MoPt2-type Pt₂W, Zr incorporated on the W sublattice (Zr_W), on 1 of 9 sublattice sites by HSE06 → energy of substitution -2.35 eV
Tl2TcF6 (P-3m1) by v2-sregTM (remark: doubtful: the average over energy may be far from the value at the Fermi level itself, and can even change the other way) → density of states N(E) averaged over approximately EF ± 0.4 eV 0.925 states/eV per atom
CdBaOS, (11-20) slab, thickness: approx. 8 Å, indexing: ordered cell, substitution: Sr for outermost Ba by HISS+SOC → calculated direct gap Eg,dir 3.737 eV
AgAuK₂O₄(010) surface (Amm2, #38), 8.6-Å-thick slab by r2SCAN+D3(BJ)-ATM → E_vac − E_CBM 3.34 eV
YLaCa₂ (P4mm, #99) by PET-OMat-S (machine-learned potential) (remark: without LO-TO splitting) → maximum zone-center phonon frequency (no LO-TO splitting) 155 cm⁻¹
NiBiTe (P3m1), (11-20) surface, 4.0 Å film by LDA → work function Φ 4.81 eV
LaPO₄ (P6₂22, #180), neutral interstitial Cu atom (Cuᵢ), 36-atom supercell by HISS → calculated largest energy gap near the Fermi level 2.256 eV, calculated energy of the lowest unoccupied state relative to the highest occupied state 1.886 eV, net spin magnetisation per cell 1 Bohr magnetons, largest on-site spin moment 0.152 Bohr magnetons [lab value: undoped LaPO4 (P21/c): optical gap 8.0 eV (host exciton creation energy near 10 K)]
PrLiGe (P-62m, #189) by HSE06 → magnetic moment 0.67 μB per atom
MnHfO₄(010) surface (P2/c, #13), 15.4-Å-thick slab by r²SCAN (remark: not the ground state) → E_vac − E_CBM 6.23 eV
InTi₄SiC₂ (P-6m2, #187) by HSE06 → calculated energy band gap 0.00 eV
Zn₄CuCa₂Ge₃ (P-4m2, #115), neutral Cu self-interstitial (Cuᵢ), pure-element reservoirs, 30-atom supercell by r²SCAN → formation energy 1.09 eV
SnW₄S₁₀ (Cm, #8), 2D sheet, thickness 1 layer by HSE06+D3(BJ) (remark: doubtful: it includes the strain energy of another functional's geometry) → formation enthalpy -0.62 eV per atom
VNb₃Ta₄C₈ (P2/m, #10), neutral C self-interstitial (Cᵢ), 32-atom supercell by LDA → density of states N(E) averaged over approximately EF ± 0.4 eV 0.360 states/eV per atom
Zn₅AuNi₆ (P2/m, #10), neutral Au antisite on the Ni site (Au_Ni) (next to 2 Au, 4 Ni and 6 Zn), 24-atom supercell by rMS-RPBEl → density of states N(E) averaged over approximately EF ± 0.4 eV 0.402 states/eV per atom
Ag4Cu3 (C2/m), (001) surface, 22.6 Å film by r²SCAN → ⟨dNN⟩ 2.587 Å, film thickness t from the outermost nuclear positions 21.11 Å, closest atom–atom distance 2.475 Å
Ga₃ZnZr₂ (R-3m, #166), Ti incorporated on the Zr sublattice (Ti_Zr), on 1 of 8 sublattice sites by r²SCAN → energy of substitution 0.63 eV